Computed values

As measured, NaSbTe2 (cubic, Fm-3m) has a density of 5.24 g/cm³ (X-ray density, metastable, quenched). PBEsol gives NaSbTe2 (P3m1) a lattice constant a of 5.201 Å, a length of lattice vector c of 6.517 Å, a density of 4.351 g cm⁻³, a nearest-neighbor distance averaged over all atoms of 2.878 Å and a d_min(Na–any atom) of 3.003 Å.
r²SCAN predicts that MnFePd3Ni3 (Pmmm) has a cell volume per atom of 12.9 Å³/atom.
PBE predicts that AsBi3Mn4 (P-6m2) has a cell volume per atom of 21.5 Å³/atom.
In the lab, Ni2SiO4 (Pnma) shows an ordered moment of 2.03 μB (for Ni, 2 K, neutron powder diffraction). mBJ gives Ni2SiO4 (Fd-3m) (spins ferromagnetic) a max. atomic spin moment m_s of 1.786 μB.